DFT results

crystal & symmetry & system & theory & average volume per atom [Å^3/atom] & measured \\
\hline
AgIn2 & R3m & -0.75% uniaxial strain along [11-20] & DFT-PBE & 24 & unstrained AgIn2 (I4/mcm): volume 22.17 Å³/atom (diffraction) \\
Al$_{6}$Cu$_{2}$Rh & C2/m & under 15 GPa & optB88-vdW & 15 & - \\